| crystal | space group | case | experiment | functional | result |
|---|---|---|---|---|---|
| wurtzite CdS | P63mc | - | - | r2SCAN, static, by perturbation theory | static Kurtz–Perry effective NLO coefficient d_KP 7.70 pm/V; maximum co-polarised NLO coefficient d in the static limit 14.04 pm/V |
| RbMgHF2 | P4/mmm | - | - | r2SCAN+rVV10 | static ε_r 6.7 |
| monoclinic Sr₃SnSeS₃ | Cm | - | - | HSE06 | E_form -1.84 eV/atom |
| CsLu(CO3)2 | P-4m2 | - | - | HSE06 | high-frequency dielectric constant ε_∞ 2.21; lowest zone-center optical phonon frequency 38 cm⁻¹; highest zone-centre vibrational frequency including the LO shift 1638 cm⁻¹ |
| rhombohedral Na₂NbVO₆ | R3 | - | - | PBEsol, of the electrons alone, at long wavelengths | optical index n 2.104; n_max − n_min 0.526 |
| Ba3Ho4O9 | R32 | - | Ba3Ho4O9 (R3): volume = 16.86 Å³/atom (diffraction) | r2SCAN | volume per atom 16.8 A^3/atom |
| tetragonal CuAlSn₂P₄ | I4̄ | - | - | r2SCAN | CBM effective mass 0.27 m_0 |
| BiOI | Pnma | - | - | r2SCAN, of the electrons alone | n_max − n_min 0.184; optical index n 2.652 |
| RbSn2F5 | I4/mmm | - | - | r2SCAN+rVV10 | theoretical Kane energy parameter of the lowest vertical band-to-band transition 4.07 eV |
| tetragonal Li₂Be₂AsP | P4/nmm | temperature: 300 | - | Boltzmann equation in PET-MAD, on a structure that the potential relaxed and DFT didn't | coherence fraction κ_C/κ_L at room temperature (MLIP, BTE) 4 %; four-phonon scattering fraction for heat-carrying phonons at room temperature (BTE, MLIP) 10 %; thermal-conductivity-weighted median phonon mean free path at room temperature from the BTE with a machine-learning interatomic potential 18.3 nm |
| chalcopyrite GaAs₀.₅P₀.₅ | - | - | GaAs0.5P0.5 (alloy, F-43m): smallest direct gap = 2.04 eV (polycrystal, 1e+17 carriers per cm³, 300 K, electroreflectance) | HSE06 | theoretical lowest direct bandgap 2.06 eV |
| tetragonal SrLa₂S₂F₄ | I4/mmm | - | - | DD-r2SCANH with spin-orbit coupling | theoretical bandgap energy 3.58 eV |
| α-ThCl₄ | - | - | - | r2SCAN+rVV10 with independent particles and HSE06's gap, where absorption reaches 1 per μm | photon energy at which the absorption coefficient reaches 1 μm⁻¹ 5.51 eV |
| tetragonal YSeS | P4/nmm | - | - | r2SCAN+rVV10 | spectral width of the transparent region above the lowest plasmon frequency 0.00 eV; width of the photon-energy range with indefinite permittivity 2.03 eV; chroma √(a*² + b*²) 47; L* 76; CIELAB a* 4; b* value 47 |
| MgNb2W2O12 | R3 | - | - | r2SCAN | E_form -2.61 eV/atom |
| LiBaPb3 | I4mm | - | - | r2SCAN | ρ_calc 8.17 g cm⁻³; decomposition energy (negative if stable) 21 meV/atom; cohesive energy E_c 2.91 eV/atom; N(E_F) 0.32 per eV per atom |